First-principles data

Task: estimate the BKS (force field) result for orthorhombic SiO2 (silica) (C2221) (+1% uniaxial strain parallel to [001]).
Answer: volume 15 Å³/atom
In the lab, unstrained SiO2 (C2221) shows a volume of 15.08 Å³/atom (diffraction).

Q: What does PET-MAD-S 1.6 (machine-learned potential) give for B20 ruthenium monosilicide?
A: The volume is 13 Å³/atom.

Task: estimate the SevenNet-l3i5 (machine-learned potential) result for D022 Ni3Ta.
Answer: volume 12 Å³/atom
As measured, it has a volume of 12.26 Å³/atom (diffraction).

Q: What does Stillinger-Weber (force field) give for trigonal Hg6S5Se (P3m1)?
A: The volume is 26 Å³/atom.